Within DFT-PBEsol, Al₂GaIn₂N₅ (Imm2) is found to have a volume per atom of 12.5 Å^3/atom.
Sr₂CN₂Cl₂ (C2/m) was studied in PET-OMAD-S (machine-learned potential), where its volume per atom equals 20.6 Å^3/atom. Experimentally, Sr2CN2Cl2 (C2/m) has a volume of 20.98 Å³/atom (diffraction).
Within DFT-PBEsol, ScKTe₂ (P3̄m1) is found to have a volume per atom of 31.5 Å^3/atom.
AlBaSb₂O₈ (P3̄m1) was studied in MACE-MPA-0 (machine-learned potential), where its volume per atom equals 17.4 Å^3/atom.
Within DFT (r2SCAN), Hg₅Se₂Te₃ (R3m) is found to have a volume per atom of 33.1 Å^3/atom.
Within HSE12s, SnPb₂S₃ (Immm) (+0.5% equibiaxial strain in (010)) is found to have a volume per atom of 26.1 Å^3/atom.
Within DFT-PBEsol, SnIn₂S (R3̄m) is found to have a volume per atom of 24.6 Å^3/atom.
Within Stillinger-Weber (force field), Hg₄Cd₄S₇Se (P3m1) is found to have a volume per atom of 25.3 Å^3/atom.
Cu₃S₂ (R32) was studied in SCAN, where its volume per atom equals 15.0 Å^3/atom.
C15 NbCo2 (Fd-3m) was studied in DFT (r2SCAN), where its volume per atom equals 12.4 Å^3/atom. In experiments on NbCo2 (Fd-3m), the volume is 12.95 Å³/atom (diffraction).
GaBrI2 (C2/m) (at 1.5 GPa) was studied in rVV10, where its volume per atom equals 35.8 Å^3/atom.
Ru₂CaSb₂ (I4/mmm) was studied in revTPSS, where its volume per atom equals 21.3 Å^3/atom.
Ba2Mn2FeCoP4 (C222) was studied in r²SCAN+rVV10 (remark: doubtful: the cells may be in different spin or electronic states, so their differences needn't come from the stated change), where its volume per atom equals 17.8 Å^3/atom.
Within DFT-PBEsol, Pd3Se2 (R32) (at 7.5 GPa) is found to have a volume per atom of 17.3 Å^3/atom.
TaInO₄ (P2₁/c) was studied in hybrid DFT (HSE06), where its volume per atom equals 12.1 Å^3/atom. In experiments on TaInO4 (P2/c), the volume is 11.98 Å³/atom (diffraction).
Within DFT-PBEsol, Ga₅N₂PAs₂ (Cm) is found to have a volume per atom of 17.0 Å^3/atom.
Within HSE06+D3, Ga₃AlSe₂S₂ (Pm) is found to have a volume per atom of 23.7 Å^3/atom.
Within CHGNet 0.3.0 (machine-learned potential), Al₂GaInN₄ (I4̄) (+3% equibiaxial strain in (001)) is found to have a volume per atom of 12.3 Å^3/atom.
Within MS-PBEl, Al₄CO₄ (Cmc2₁) is found to have a volume per atom of 12.6 Å^3/atom. As measured, Al4CO4 (Cmc21) has a volume of 12.46 Å³/atom (diffraction).
Within DFT (r2SCAN), B₄P₂AsSb (Pmm2) is found to have a volume per atom of 13.6 Å^3/atom.
Within OFR2, InAg₅ (P4/mmm) is found to have a volume per atom of 17.7 Å^3/atom.
Within r²SCAN+SOC, Ir3CuAl4 (P4/mmm) is found to have a volume per atom of 13.3 Å^3/atom.
InGaAl2P4 (Amm2) was studied in PET-MAD-S 1.6 (machine-learned potential), where its volume per atom equals 21.7 Å^3/atom.
Within PET-OMAD-S (machine-learned potential), AlGa₃AsSb₃ (P3m1) (-3% uniaxial strain parallel to [112̄0]) is found to have a volume per atom of 26.8 Å^3/atom.
Within DFT (LDA), ZnSc₂GeO₆ (R3) is found to have a volume per atom of 10.4 Å^3/atom.
Within DFT (LDA), rock-salt HfN is found to have a volume per atom of 11.0 Å^3/atom. When HfN (Fm-3m) is measured, the volume is 11.53 Å³/atom (diffraction).
Hf2P2TeSe (Imm2) was studied in DFT-PBEsol, where its volume per atom equals 19.4 Å^3/atom.
Within MACE-MPA-0 (machine-learned potential), CuRhCoTi (F4̄3m) is found to have a volume per atom of 13.1 Å^3/atom.
GaIn₃N₂SbP (Cm) was studied in hybrid DFT (HSE06), where its volume per atom equals 20.7 Å^3/atom.
NiZnP (P4/nmm) was studied in hybrid DFT (HSE06), where its volume per atom equals 13.1 Å^3/atom.
CoPt8 (I4/mmm) (-0.75% biaxial strain in the (001) plane) was studied in r²SCAN+rVV10, where its volume per atom equals 14.7 Å^3/atom.
Within DFT (r2SCAN), CeSnO4 (P4/mmm) (1 + 1 superlattice) is found to have a volume per atom of 12.2 Å^3/atom.